First-principles data

Formula & Space group & System & Theory & Mean atomic volume [Å³ per atom] & observed \\
\hline
IrMn & P4/mmm & +1.5% (001) biaxial strain & BEEF-vdW & 13.7 & unstrained IrMn (P4/mmm): volume 13.53 Å³/atom (diffraction) \\